First-principles data

At the AM05 level, HfZrTi2O8 in Cmm2 (+0.5% uniaxial strain along [100]) (remark: doubtful: the result may have an error that comes from the set-up or the analysis) shows a CBM effective mass of 1.77 m_0.
At the PBE level, AlCGaO in R3m (pressure: 10 GPa) shows an atomic volume of 11.5 Å³ per atom.
At the PBE level, Bi2GeSnTe5 in P1 shows an atomic volume of 35.4 Å³ per atom.
Experimentally, unstrained TlAlF4 (KAlF4 type, P4/mmm) has a = 3.61, c = 6.37 Å. Experimentally, unstrained TlAlF4 (tetragonal, P4/mmm) has a density of 6.09 g/cm³. At the PBEsol level, TlAlF4 in P4/mmm (+1.5% uniaxial strain along [001]) shows a length of lattice vector a of 3.638 Å, a unit-cell edge length c of 6.415 Å, a ρ of 6.012 g/cc, a nearest-neighbor distance averaged over all atoms of 1.992 Å, a smallest first-neighbour distance of aluminum of 1.793 Å and a distance from aluminum to the furthest atom in its first coordination sphere of 1.819 Å.
At the PET-OMAD-S (machine-learned potential) level, PTa in I41md (+3.38% [100]/[001] shear strain) shows an E(ε) − E(0) of 5.782 meV atom⁻¹ and a shearing stress (τ) of 3.580 GPa.
According to HSE06@PBE, MoS3SeW in P3m1 ((0001) biaxial strain, ε = -1%) has a computed band gap of 1.24 eV.
At the BLYP level, Al5CoRh4 in P4/m (remark: doubtful: it includes the strain energy of another functional's geometry) shows a formation energy of -0.91 eV per atom.
According to PBEsol, La3Rh2 in R-3 has an average DOS within approximately ±0.4 eV of the Fermi level of 0.804 states/eV per atom.
According to PET-OMat-S (machine-learned potential), Al2CoIr in P4/mmm has an atomic volume of 12.7 Å³ per atom.
At the LDA level, B6P in R-3m shows a lowest q = 0 optical phonon frequency ν_opt (minus sign if imaginary) of 331.8 cm^-1.
At the PBE level, AsSb3 in R-3m ((0001) biaxial strain, ε = +3%) (remark: without LO-TO splitting) shows a highest optical phonon frequency at Γ of 165 cm^-1.
Experimentally, Mn (I-43m) has a volume of 12.21 Å³/atom (298 K, diffraction). According to MEAM (force field), Mn in Im-3m has an atomic volume of 12.5 Å³ per atom.